* FeS (space group P4/nmm): HSE06+D3(BJ) volume 14.8 Å3/atom [lab value: volume 16.98 Å³/atom (diffraction)]
* Al₃CeCu (space group Fmm2, no. 42): MS-PBEl volume 18.8 Å3/atom
* As₂BaNbRh (space group I4̄m2, no. 119): rSCAN density of states N(E) averaged over approximately E_F ± 0.2 eV 0.752 states/eV per atom
* CSi₇ (space group Amm2, no. 38), at the lattice parameters of Ge₇C: hybrid DFT (HSE06) (remark: without LO-TO splitting) maximum zone-center phonon frequency (no LO-TO splitting) 564 1/cm
* Nb₂Ru₂Ta₃V (space group Fmmm, no. 69): PET-OMAD-S (machine-learned potential) polycrystalline shear wave velocity 2.499 km/s, Debye characteristic temperature from elastic data 332.1 K
* CdNi₄Sb (space group C2/m, no. 12): DFT-PBEsol Debye characteristic temperature from elastic data 238.4 K
* Mg₂PtZn (space group P6₃/mmc, no. 194): r²SCAN-L density of states N(E) averaged over approximately E_F ± 0.2 eV 0.440 states/eV per atom
* AsV (space group I4₁md, no. 109): DFT (LDA) (remark: without LO-TO splitting) maximum zone-center phonon frequency (no LO-TO splitting) 319 1/cm
* AlGe₂MgY (space group P3m1, no. 156): WC volume 21.3 Å3/atom
* Al5BN6 (space group P31m), +1% uniaxial strain along [0001]: PET-OMat-S+D3(BJ) (machine-learned potential) elastic strain energy 1.098 meV atom⁻¹, σ (uniaxial, tension positive) 3.699 GPa
* Al₉Co₂Sr (space group P6/mmm, no. 191): hybrid DFT (HSE06) density of states N(E) averaged over approximately E_F ± 0.4 eV 0.127 states/eV per atom
* As₂MgO₆ (space group P3̄1m, no. 162): DFT (r2SCAN) effective mass of electrons 0.38 m_0
* Na2TlSbSe4 (space group I-42m): DFT (LDA) volume 27.8 Å3/atom
* TiNiGe (space group P-62m): MACE-MPA-0 (machine-learned potential) lowest ω_opt(Γ) (< 0 if imaginary) 96.79 1/cm
* AlCl₆LiRb₂ (space group Fm3̄m, no. 225): evGW0@r²SCAN theoretical lowest direct band-gap energy E_dir 7.350 eV
* BaLa₂O₄ (space group Fd3̄m, no. 227): DFT (r2SCAN) theoretical VBM–CBM gap 3.95 eV